MgCN2 (space group F222)
functional: DFT-PBEsol
density: 1.913 g cm⁻³
average nearest-neighbor distance: 1.438 Å
mean separation ⟨d⟩ between magnesium and its 4 closest neighbors: 2.059 Å

molybdenum tungsten oxide MoWO₃ (space group R3c)
functional: DFT (r2SCAN)
density: 10.29 g cm⁻³
average nearest-neighbor distance: 2.057 Å
a-axis length: 4.635 Å
c-axis length: 17.07 Å
mean separation ⟨d⟩ between molybdenum and its 6 closest neighbors: 2.106 Å
mean separation ⟨d⟩ between tungsten and its 6 closest neighbors: 2.092 Å

Au1 Cu1 In6 La6 Pt4 (space group P6̄2m)
functional: DFT (r2SCAN)
density: 9.815 g cm⁻³
average nearest-neighbor distance: 2.941 Å
a-axis length: 7.747 Å
c-axis length: 8.343 Å
mean separation ⟨d⟩ between copper and its 6 closest neighbors: 2.772 Å
mean separation ⟨d⟩ between gold and its 6 closest neighbors: 2.865 Å

CuAu3Ag2Zn8 (space group Pm)
functional: DFT (r2SCAN)
density: 10.26 g cm⁻³
average nearest-neighbor distance: 2.552 Å
a-axis length: 7.361 Å
b: 4.335 Å
c-axis length: 7.506 Å
β (conventional cell): 109.7 °

Ni-In-Bi compound Ni₂InBi₃ (space group P4₂/mcm)
functional: DFT (r2SCAN)
density: 10.35 g cm⁻³
average nearest-neighbor distance: 2.811 Å
a-axis length: 6.495 Å
c-axis length: 6.539 Å
mean separation ⟨d⟩ between bismuth and its 4 closest neighbors: 2.827 Å

Hf-Nb-In compound Hf₅Nb₃In₄ (space group Cm)
functional: DFT (r2SCAN)
density: 10.94 g cm⁻³
average nearest-neighbor distance: 2.978 Å
a-axis length: 7.881 Å
b: 8.996 Å
c-axis length: 7.250 Å
β (conventional cell): 105.7 °

iron cobalt platinum oxide FeCoPt₂O₆ (space group Cmmm)
functional: DFT (r2SCAN)
density: 9.318 g cm⁻³
average nearest-neighbor distance: 1.945 Å
a-axis length: 6.883 Å
b: 9.856 Å
c-axis length: 3.157 Å
mean separation ⟨d⟩ between cobalt and its 4 closest neighbors: 1.850 Å

lead hafnium zirconium oxide PbHf₂ZrO₇ (space group P2₁/m)
functional: DFT (r2SCAN)
density: 7.986 g cm⁻³
average nearest-neighbor distance: 2.037 Å
a-axis length: 7.028 Å
b: 3.980 Å
β (conventional cell): 98.06 °
mean separation ⟨d⟩ between zirconium and its 6 closest neighbors: 2.122 Å

ordered Zr₂.₅Ti₀.₅Pd₅ (space group I4mm)
functional: DFT (r2SCAN)
density: 9.461 g cm⁻³
average nearest-neighbor distance: 2.756 Å
a-axis length: 4.856 Å
c-axis length: 23.34 Å
mean separation ⟨d⟩ between titanium and its 14 closest neighbors: 3.013 Å
mean separation ⟨d⟩ between zirconium and its 14 closest neighbors: 3.024 Å

CrRu3Pt2 (space group Pm)
functional: DFT (r2SCAN)
density: 15.01 g cm⁻³
average nearest-neighbor distance: 2.648 Å
a-axis length: 4.696 Å
b: 4.304 Å
c-axis length: 4.707 Å
β (conventional cell): 119.9 °

TaAg8 (space group I4/mmm)
functional: DFT-PBEsol
density: 11.50 g cm⁻³
average nearest-neighbor distance: 2.831 Å
a-axis length: 8.800 Å
c-axis length: 3.893 Å
mean separation ⟨d⟩ between silver and its 12 closest neighbors: 2.876 Å

reidite (ZrSiO4) (space group I41/a)
functional: DFT (r2SCAN)
density: 5.143 g cm⁻³
average nearest-neighbor distance: 1.734 Å
a-axis length: 4.742 Å
c-axis length: 10.53 Å
mean separation ⟨d⟩ between silicon and its 4 closest neighbors: 1.651 Å
experimental value: density = 5.19 g/cm³ (scheelite type), a = 4.776, c = 10.62 Å (diffraction)

Br4 Cl2 Li1 Na1 Pb2 (space group P1)
functional: hybrid DFT (HSE06)
density: 4.500 g cm⁻³
average nearest-neighbor distance: 2.720 Å
a-axis length: 7.350 Å
b: 7.320 Å
c-axis length: 7.791 Å
mean separation ⟨d⟩ between chlorine and its 4 closest neighbors: 2.900 Å

Be4 C1 N8 Si3 (space group C2)
functional: hybrid DFT (HSE06)
density: 3.283 g cm⁻³
average nearest-neighbor distance: 1.648 Å
a-axis length: 5.616 Å
b: 7.822 Å
c-axis length: 5.628 Å
β (conventional cell): 90.09 °

Mn-Cu-Ga compound MnCu₂Ga₃ (space group P4/mmm)
functional: DFT-PBEsol
density: 8.314 g cm⁻³
average nearest-neighbor distance: 2.617 Å
mean separation ⟨d⟩ between manganese and its 8 closest neighbors: 2.597 Å

La4Fe3CoSn4N4 (space group I-42m)
functional: DFT-PBEsol
density: 7.660 g cm⁻³
average nearest-neighbor distance: 2.303 Å
a-axis length: 5.390 Å
c-axis length: 19.59 Å
mean separation ⟨d⟩ between cobalt and its 8 closest neighbors: 2.599 Å
mean separation ⟨d⟩ between iron and its 8 closest neighbors: 2.614 Å